DFT results

Cd3HgS2Se2 (space group Pmm2) | PET-OMAD-S (machine-learned potential) | incompressibility: 55 GPa
Ta2AlC (space group R-3m, No. 166) | PBEsol | incompressibility: 194 GPa; vs experiment: Ta2AlC (P63/mmc): bulk modulus 251 GPa (by compression in a diamond-anvil cell)
Ca2ZnSn (space group P4/mmm) | PBEsol | incompressibility: 40 GPa
ordered ScSBr0.5I0.5 (space group Pmm2, No. 25) | PET-OMat-S+D3(BJ) (machine-learned potential) | incompressibility: 25 GPa
CdSiF6 (space group R-3, No. 148) | SG4 | incompressibility: 20 GPa
LaMgAg (space group I4/mmm, No. 139) | PBEsol | incompressibility: 48 GPa
ordered Si0.5Ge0.1Sn0.4 (space group R3m, No. 160) | MACE-MPA-0 (machine-learned potential) | incompressibility: 66 GPa
TiIr (space group Cmmm, No. 65) | PBEsol | incompressibility: 246 GPa